Benchmark for K3N (P63/mcm)

### Lattice constant a
| source | value | notes |
|---|---|---|
| DFT-r2SCAN | 7.737 Å | calculated |
| experiment | 7.798 Å | diffraction |

### Lattice constant c
| source | value | notes |
|---|---|---|
| DFT-r2SCAN | 7.211 Å | calculated |
| experiment | 7.592 Å | diffraction |